bixbyite-type Tl2O3
functional: revPBE+D3
volume per atom: 15.3 Å3/atom
measured: volume 14.65 Å³/atom (diffraction)